First-principles data

With HSE06, we obtain for CdAg$_{2}$GeS$_{4}$ [Pna2$_{1}$, no. 33] an a of 13.87 Å, a length of lattice vector b of 8.105 Å and a cell parameter along the c axis of 6.645 Å. Experiment gives CdAg2GeS4 (Pna21) a = 13.742, b = 8.037, c = 6.591 Å (single crystal, single-crystal X-ray diffraction, on the paper's own axes).

Calculations on HgSnSe$_{2}$ [R3m, no. 160] with r2SCAN+D3(BJ) yield an a of 4.200 Å, a cell parameter along the c axis of 23.68 Å, a density ρ of 6.572 g/cc, a mean NN distance of 2.676 Å and a mean spacing of neighbouring layers of 7.893 Å.

Calculations on half-Heusler NiMnSb [F-43m] with PBEsol yield an a of 5.820 Å. Measurements on NiMnSb (F-43m) find a = 5.929 Å.

Calculations on a vanadium dopant on a Hf site in hafnium trisulfide (HfS$_{3}$) [P2$_{1}$/m, no. 11] (substituted fraction x = 1/8) with r2SCAN+D3(BJ) yield an a of 5.068 Å, a length of lattice vector b of 3.564 Å, a cell parameter along the c axis of 8.970 Å, a mean dopant–neighbour distance over the 8 closest atoms of 2.509 Å and a ΔV$_{atom}$/V$_{atom}$ of -1.446 %.

Calculations on a (010) film of Ta2NbAsP2 (about 15 Å thick ({10-10} on the underlying hexagonal axes)) with PBEsol yield an a of 3.357 Å, a length of lattice vector b of 5.748 Å, a mean NN distance of 2.504 Å and a z$_{max}$ − z$_{min}$ of the atomic positions of 13.40 Å.

With r²SCAN, we obtain for a Pd(Ir) center in BiGaIr2Nb2 [Fdd2, No. 43] (sublattice concentration 1/8) an a of 8.742 Å, a length of lattice vector b of 8.743 Å, a cell parameter along the c axis of 12.30 Å, a mean dopant–neighbour distance over the 8 closest atoms of 2.692 Å and a ΔV$_{atom}$/V$_{atom}$ of 0.214 %.

Calculations on Mg substituting for Ca in BaCaGe [Pnma] (1 in 8) with r²SCAN yield an a of 8.543 Å, a length of lattice vector b of 5.048 Å, a cell parameter along the c axis of 9.119 Å, a mean dopant–neighbour distance over the 4 closest atoms of 3.033 Å and a ΔV$_{atom}$/V$_{atom}$ of -1.685 %.

Calculations on dicopper tin trisulfide (Cu$_{2}$SnS$_{3}$) [Cc, no. 9] with r²SCAN yield an a of 6.642 Å, a length of lattice vector b of 11.51 Å and a cell parameter along the c axis of 6.665 Å. Measurements on it find a = 6.66, b = 11.54, c = 6.66 Å (powder, XRD, on the paper's own axes).

Calculations on a Br dopant on a S site ($\mathrm{Br_{S}}$) (site 3 of 8) in Sn$_{3}$NbS$_{8}$ [P3m1, no. 156] (substituted fraction x = 1/24) with r2SCAN+D3(BJ) yield an a of 3.610 Å, a cell parameter along the c axis of 23.95 Å, a mean dopant–neighbour distance over the 3 closest atoms of 2.840 Å and a ΔV$_{atom}$/V$_{atom}$ of 1.369 %.

Calculations on an Ag dopant on a Mn site ($\mathrm{Ag_{Mn}}$) in manganese(II) oxide (MnO) [R$\bar{3}$m, no. 166] (biaxial ε$_{∥}$ = -3.6% on (0001), doping level 1/14) with PBEsol yield an a of 3.033 Å, a cell parameter along the c axis of 7.683 Å, a mean dopant–neighbour distance over the 6 closest atoms of 2.418 Å and a ΔV$_{atom}$/V$_{atom}$ of 1.109 %.

With r²SCAN, we obtain for a Sn dopant on an In site ($\mathrm{Sn_{In}}$) (site 2 of 2) in In$_{3}$Y$_{9}$N$_{2}$ [P$\bar{3}$m1, no. 164] (substituted fraction x = 1/6) an a of 6.836 Å, a cell parameter along the c axis of 8.392 Å, a mean dopant–neighbour distance over the 12 closest atoms of 3.421 Å and a ΔV$_{atom}$/V$_{atom}$ of -0.179 %.

With PBEsol, we obtain for ordered LiMg$_{0.5}$Cd$_{0.5}$As [P$\bar{4}$m2, no. 115] an a of 4.384 Å, a cell parameter along the c axis of 6.184 Å, a density ρ of 4.198 g/cc, a mean NN distance of 2.674 Å and a mean interatomic distance between magnesium and its 4 nearest neighbouring atoms of 2.658 Å.

Calculations on RuY$_{6}$Sb$_{2}$ [P$\bar{6}$2m, no. 189] with r²SCAN yield an a of 8.222 Å, a cell parameter along the c axis of 4.204 Å, a density ρ of 5.924 g/cc, a mean NN distance of 3.080 Å and a minimum nearest-neighbour distance of 2.864 Å.

Calculations on Al$_{7}$Zn$_{4}$Y$_{3}$ [P$\bar{1}$, no. 2] with r²SCAN yield an a of 4.176 Å, a length of lattice vector b of 8.170 Å and a cell parameter along the c axis of 8.300 Å.

With r²SCAN, we obtain for Sb substituting for Sn in Sn2Si3C2Ge3 [C2] (1 in 6) an a of 11.34 Å, a length of lattice vector b of 5.234 Å, a cell parameter along the c axis of 8.285 Å, a mean shortest interatomic distance from the doping site of 2.289 Å and a ΔV$_{atom}$/V$_{atom}$ of 0.058 %.

Calculations on Pt substituting for Au in LaAuAs [P63/mmc] (1 in 8) with r²SCAN yield an a of 4.395 Å, a cell parameter along the c axis of 8.536 Å, a mean dopant–neighbour distance over the 3 closest atoms of 2.490 Å and a ΔV$_{atom}$/V$_{atom}$ of -0.536 %.

Calculations on an Au dopant on a Ni site ($\mathrm{Au_{Ni}}$) (site 2 of 2) in Al$_{4}$Ni$_{3}$Co [Pmmm, no. 47] (substituted fraction x = 1/12) with r²SCAN (remark: doubtful: the cells may be in different spin or electronic states, so their differences needn't come from the stated change) yield an a of 2.893 Å and a ΔV$_{atom}$/V$_{atom}$ of 2.985 %.

Calculations on a Sb dopant on a Se site ($\mathrm{Sb_{Se}}$) (site 4 of 4) in Pb$_{7}$MgSe$_{8}$ [C2/m, no. 12] (x_Sb = 6.25%) with r²SCAN yield an a of 28.42 Å, a length of lattice vector b of 4.283 Å, a cell parameter along the c axis of 7.529 Å, a mean dopant–neighbour distance over the 6 closest atoms of 3.065 Å and a ΔV$_{atom}$/V$_{atom}$ of 0.398 %.

With r2SCAN+rVV10, we obtain for NbMo$_{2}$TiSe$_{8}$ [Pmm2, no. 25] an a of 3.380 Å, a length of lattice vector b of 12.87 Å and a cell parameter along the c axis of 5.892 Å.

With r²SCAN, we obtain for a Ru dopant on a Co site ($\mathrm{Ru_{Co}}$) (next to 4 Co, 2 Ir and 6 Ni) in Ni$_{5}$Co$_{6}$Ir [Cmmm, no. 65] (substituted fraction x = 1/18) an a of 3.602 Å, a length of lattice vector b of 10.24 Å, a cell parameter along the c axis of 7.268 Å, a mean dopant–neighbour distance over the 12 closest atoms of 2.551 Å and a ΔV$_{atom}$/V$_{atom}$ of 1.088 %.

Calculations on a Bi dopant on a Sn site ($\mathrm{Bi_{Sn}}$) (next to 4 Ge) in ordered Sn$_{0.25}$Si$_{0.25}$Ge$_{0.5}$ [P3m1, no. 156] (x_Bi = 25%) with PBEsol yield an a of 4.105 Å, a cell parameter along the c axis of 13.89 Å, a mean dopant–neighbour distance over the 4 closest atoms of 2.784 Å and a ΔV$_{atom}$/V$_{atom}$ of 2.256 %.

With PBEsol, we obtain for TiNbSi4 [F222] an a of 4.781 Å, a length of lattice vector b of 8.254 Å, a cell parameter along the c axis of 8.569 Å, a density ρ of 4.971 g/cc, a mean NN distance of 2.533 Å and a minimum nearest-neighbour distance of 2.516 Å.

With r²SCAN, we obtain for Al$_{2}$GaHf [I4/mmm, no. 139] an a of 3.886 Å and a cell parameter along the c axis of 9.007 Å.

With r²SCAN, we obtain for a Si dopant on a P site ($\mathrm{Si_{P}}$) (site 3 of 4) in Al$_{5}$Ga$_{2}$P$_{4}$As$_{3}$ [R3m, no. 160] (substituted fraction x = 1/16) an a of 3.933 Å, a cell parameter along the c axis of 67.66 Å, a mean dopant–neighbour distance over the 4 closest atoms of 2.429 Å and a ΔV$_{atom}$/V$_{atom}$ of 0.486 %.

With HSE06, we obtain for ordered Cd$_{0.25}$Zn$_{0.75}$S$_{0.5}$Te$_{0.5}$ [P3m1, no. 156] an a of 4.181 Å, a cell parameter along the c axis of 13.63 Å, a density ρ of 5.053 g/cc, a mean NN distance of 2.505 Å and a minimum nearest-neighbour distance of 2.338 Å.

With r²SCAN, we obtain for a P dopant on a N site ($\mathrm{P_{N}}$) (next to 3 In, 2 Sc and 1 Y) in ordered YSc$_{0.5}$In$_{0.5}$N$_{2}$ [Pmm2, no. 25] (substituted fraction x = 1/16) an a of 4.826 Å, a length of lattice vector b of 4.849 Å, a cell parameter along the c axis of 9.514 Å, a mean dopant–neighbour distance over the 6 closest atoms of 2.543 Å and a ΔV$_{atom}$/V$_{atom}$ of 3.727 %.

With r²SCAN, we obtain for La substituting for Ba in BaZn2 [Imma] (1 in 8) an a of 5.028 Å, a length of lattice vector b of 8.038 Å, a cell parameter along the c axis of 7.481 Å, a mean dopant–neighbour distance over the 16 closest atoms of 3.522 Å and a ΔV$_{atom}$/V$_{atom}$ of -2.164 %.

With r2SCAN+D3(BJ), we obtain for a Cl dopant on a Se site ($\mathrm{Cl_{Se}}$) (site 1 of 3) in Sn$_{3}$TaS$_{4}$Se$_{4}$ [Pm, no. 6] (substituted fraction x = 1/8) an a of 6.060 Å, a length of lattice vector b of 7.529 Å, a cell parameter along the c axis of 6.478 Å, a mean dopant–neighbour distance over the 3 closest atoms of 2.778 Å and a ΔV$_{atom}$/V$_{atom}$ of 0.387 %.

With PBEsol, we obtain for a Ga dopant on a Pt site ($\mathrm{Ga_{Pt}}$) (site 3 of 5) in Pd$_{3}$Pt$_{12}$Ru [P4/mmm, no. 123] (substituted fraction x = 1/24) an a of 3.890 Å, a cell parameter along the c axis of 15.62 Å, a mean dopant–neighbour distance over the 12 closest atoms of 2.751 Å and a ΔV$_{atom}$/V$_{atom}$ of -0.208 %.

Calculations on Pt$_{2}$YCa [Amm2, no. 38] with r²SCAN yield an a of 4.318 Å, a length of lattice vector b of 3.887 Å, a cell parameter along the c axis of 10.67 Å, a density ρ of 9.627 g/cc, a mean NN distance of 2.867 Å and a minimum nearest-neighbour distance of 2.785 Å.

With PBEsol, we obtain for a Bi dopant on a Cu site ($\mathrm{Bi_{Cu}}$) in Cr$_{2}$CuSe$_{4}$ [I4$_{1}$/amd, no. 141] (substituted fraction x = 1/4) an a of 7.375 Å, a cell parameter along the c axis of 10.45 Å, a mean dopant–neighbour distance over the 4 closest atoms of 2.702 Å and a ΔV$_{atom}$/V$_{atom}$ of 6.449 %.

With HSE06+D3, we obtain for Sc$_{2}$H$_{2}$ClBr$_{3}$ [P3m1, no. 156] an a of 3.556 Å and a cell parameter along the c axis of 13.95 Å.